Calculated properties

tetragonal CdZnRb2As2 in P-4m2, tetragonal by HSE → computed band gap Eg 0.68 eV
hexagonal AuFe4GeC2 in P-6m2, hexagonal by r²SCAN → D(E) averaged from about 0.2 eV below to about 0.2 eV above EF 0.646 states/eV per atom, DOS spin polarization near EF -54.22 %, single-crystal elastic constant C11 265.3 GPa, single-crystal elastic constant C12 105.3 GPa, single-crystal elastic constant C13 116.6 GPa, single-crystal elastic constant C33 256.8 GPa
tetragonal Ni5Pt4 in I4/mmm, tetragonal, -0.8% biaxial strain in the (001) plane by BEEF-vdW → D(E) averaged from about 0.2 eV below to about 0.2 eV above EF 1.540 states/eV per atom, DOS spin polarization near EF -55.22 %, maximum site-projected spin moment 0.732 Bohr magnetons
Ir2CoPdSi2 in P3m1, -1% biaxial strain in the (0001) plane by r²SCAN → perpendicular strain ε⊥ along the (0001) normal 1.382 %
B2 CoFe in Pm-3m, cubic by r²SCAN → magnetic moment 2.41 μ_B/atom [observed: saturation moment per atom = 2.5 μB (0 K)]
orthorhombic Ge2H6O2S in Cmcm, orthorhombic by rVV10 (remark: without LO-TO splitting) → top zone-centre optical mode 2126 cm⁻¹
trigonal ZnCdMg2S4 in P3m1, trigonal by LAK → computed smallest valence-to-conduction band gap at the same k-point 2.825 eV
triclinic C10H14O4Pt in P-1, triclinic by rVV10 (remark: doubtful) → conduction-band effective mass 2.79 m_0
orthorhombic Bi3Sc4Te in Cmmm, orthorhombic by PET-OMat-S (machine-learned potential) → V/N 27.0 Å3/atom
cubic IrGe2 in Fm-3m, cubic by r²SCAN → bulk elastic modulus 158 GPa
triclinic Sn3Ge3Cl16 in P1, triclinic, +3% uniaxial strain along [100] by r2SCAN+rVV10 → direction-averaged hole mass mh (harmonic mean) 1.181 m_0, E(ε) − E(0) 1.937 meV per atom, uniaxial tensile stress (negative in compression) 0.754 GPa
monoclinic C13H10N4O5 in C2, monoclinic, +3% biaxial strain in the (010) plane by rVV10 (remark: doubtful) → conduction-band effective mass 4.08 m_0
tetragonal Co2LiSbSe4 in I-42m, tetragonal, -1% biaxial strain in the (001) plane by r²SCAN → D(E) averaged from about 0.2 eV below to about 0.2 eV above EF 0.808 states/eV per atom, E(ε) − E(0) 0.656 meV per atom, average in-plane stress (tensile positive) -0.471 GPa
Hf2RuPdP2 in P-4m2 by r²SCAN → bulk elastic modulus 168 GPa
orthorhombic SnAlCo in Pnma, orthorhombic by GGA-PBEsol → V/N 16.2 Å3/atom
rhombohedral CdPbSTe in R3m, rhombohedral by GGA-PBEsol → enthalpy of formation -0.41 eV/atom
hexagonal SnZnSSe in P63mc, hexagonal, +1% biaxial strain in the (0001) plane, other dimensions held by r2SCAN+rVV10 → conduction-band effective mass 0.43 m_0
monoclinic Au2SiTe3 in Cm, monoclinic by SevenNet-0 (machine-learned potential) → isotropic shear modulus μ (Hill approximation) 5.82 GPa, E_Hill 16.57 GPa, Poisson's ratio from the Hill-averaged bulk and shear moduli 0.423, longitudinal sound speed in the polycrystalline material 2.432 km s⁻¹, transverse sound velocity vt of the polycrystalline aggregate 0.888 km s⁻¹, θD from the mean sound velocity 96.45 K
Ti3In in P4/mmm by rev-vdW-DF2 → computed band gap Eg 0.00 eV
trigonal Ti2CN in P-3m1, trigonal, P-3m1 order with 100% unlike pairs by TPSS → D(E) averaged from about 0.4 eV below to about 0.4 eV above EF 0.405 states/eV per atom
tetragonal C8H32N4O16P4 in I-4, tetragonal by rVV10 → conduction-band effective mass 1.02 m_0
Li2PtIn in F-43m by PET-OMat-S (machine-learned potential) → bulk elastic modulus 71 GPa
orthorhombic InB3N3P in Amm2, orthorhombic, at 6 GPa by HSE → computed band gap Eg 0.00 eV
monoclinic TiZrSe4 in P2/m, monoclinic by r2SCAN+D3(BJ) (remark: doubtful: the gap is so narrow that the bands may be crossed or inverted) → computed band gap Eg 0.04 eV
PbHgS2 in P21/m by HSEsol → computed smallest valence-to-conduction band gap at the same k-point 1.356 eV, direction-averaged hole mass mh (harmonic mean) 0.748 m_0
rhombohedral Hg2Zn5Se7 in R3m, rhombohedral by PET-OMat-S (machine-learned potential) → V/N 25.6 Å3/atom
tetragonal Al5Cu4Mn in P4/mmm, tetragonal, -0.75% biaxial strain in the (100) plane by GGA-PBEsol (remark: doubtful) → D(E) averaged from about 0.2 eV below to about 0.2 eV above EF 0.349 states/eV per atom, E(ε) − E(0) 0.741 meV per atom
orthorhombic Cu5Ni6Co in Immm, orthorhombic by r²SCAN → density ρ 9.252 g cm⁻³, average nearest-neighbour interatomic distance 2.456 Å, cell parameter a 3.558 Å, cell parameter along the b axis 6.885 Å, c-axis length 10.68 Å, mean distance between the nickel site and the 12 closest atoms 2.490 Å
PdPt3Si4 in P-1, -1.5% uniaxial strain along [100] by SevenNet-0 (machine-learned potential) → E(ε) − E(0) 0.933 meV per atom, uniaxial tensile stress (negative in compression) -1.314 GPa
monoclinic C16H6S6 in C2/c, monoclinic, at 0.5 GPa by r2SCAN+D3(BJ) → cell parameter a 33.30 Å, cell parameter along the b axis 3.804 Å, c-axis length 10.94 Å, density ρ 1.908 g cm⁻³, average nearest-neighbour interatomic distance 1.331 Å, min. H–1NN distance 1.078 Å [observed: C16H6S6 (C2/c): a = 33.689, b = 3.883, c = 11.105 Å (160 K, X-ray diffraction, on the paper's own axes)]
trigonal GaZn2Y3 in P-3m1, trigonal, +2.4% biaxial strain in the (0001) plane by r²SCAN → D(E) averaged from about 0.2 eV below to about 0.2 eV above EF 0.741 states/eV per atom, E(ε) − E(0) 12.42 meV per atom, average in-plane stress (tensile positive) 3.508 GPa
orthorhombic Co2Ni3Mn in Amm2, orthorhombic by GGA-PBEsol → V/N 10.5 Å3/atom